Computed values

## orthorhombic ZnSiN$_{2}$(100) (Pna2$_{1}$, No. 33), 10.5 Å slab
DFT-PBE results
computed direct gap E$_{g}$,dir: 2.172 eV

## marcasite-type FeP2 (Pnnm), (010) surface, 14.1 Å film
PW91 results
remark: doubtful: the gap is so narrow that the bands may be crossed or inverted
computed direct gap E$_{g}$,dir: 0.319 eV

## Al2InGa2P3As2 (Cm), (010) surface, 8.0 Å film
HSE06@PBE results
computed direct gap E$_{g}$,dir: 2.176 eV

## ordered WS$_{1.5}$Se$_{0.5}$ (Pm, No. 6)
HSE06@PBE results
computed direct gap E$_{g}$,dir: 1.835 eV

## Sb2Se2Te (R-3m), sheet, 2 layers
r²SCAN+D3(BJ) results
computed direct gap E$_{g}$,dir: 0.622 eV

## InI(001) (Cmcm, No. 63), 11.7 Å slab
DFT (LDA) results
computed direct gap E$_{g}$,dir: 1.745 eV

## 1T-SnSSe, sheet, 2-layer slab
HSE06@PBE results
computed direct gap E$_{g}$,dir: 1.877 eV

## InTlS$_{2}$-III(11$\bar{2}$0), 9.6 Å slab
DFT (LDA) results
computed direct gap E$_{g}$,dir: 0.571 eV
measured: bulk InTlS2 (layered, C2/c): smallest direct gap 2.58 eV (10 K, absorption and reflection spectroscopy)

## ZrBa$_{2}$S$_{4}$(100) (I4/mmm, No. 139), 7.4 Å slab
HSE06@PBE results
computed direct gap E$_{g}$,dir: 2.171 eV

## ordered GeS$_{0.5}$Se$_{0.5}$ (P2$_{1}$/m, No. 11)
HSE06@PBE results
computed direct gap E$_{g}$,dir: 1.681 eV
measured: GeS0.5Se0.5 (alloy, Pnma): smallest direct gap 1.38 eV (polarised absorption and photoreflectance)

## zinc-blende SiGe (F-43m), (110) surface, 6.0 Å film, hydrogen-capped
DFT-PBE results
computed direct gap E$_{g}$,dir: 1.549 eV

## PtSnS$_{4}$ (P2/m, No. 10)
DFT (LDA) results
computed direct gap E$_{g}$,dir: 0.971 eV

## YLaO$_{3}$ (P3m1, No. 156)
HSE06@PBE results
computed direct gap E$_{g}$,dir: 6.271 eV

## ordered Hf$_{0.5}$Zr$_{0.5}$S$_{1.25}$Se$_{0.75}$ (Cm, No. 8), sheet, 1 layer thick
PBE+D3(BJ) results
computed direct gap E$_{g}$,dir: 0.696 eV

## ZrGeO4 (I41/a)
WC results
computed direct gap E$_{g}$,dir: 3.934 eV

## Cd$_{2}$CaSb$_{2}$ (P$\bar{3}$m1, No. 164)
HSE06@PBE results
remark: doubtful: the step to a band edge, which was taken from another method's bands, may not hold here
computed direct gap E$_{g}$,dir: 0.649 eV